First-principles data

Q: What does DFT (PBE) give for delta1-MoN?
A: The volume per atom is 10.2 Å³/atom.
Experiment gives MoN (P63mc) a volume of 10.01 Å³/atom (diffraction).

Q: What does DFT-LDA give for rock-salt CdS (Fm$\bar{3}$m, #225)?
A: The volume per atom is 19.1 Å³/atom.
Experimentally, CdS (F-43m) has a volume of 24.81 Å³/atom (diffraction).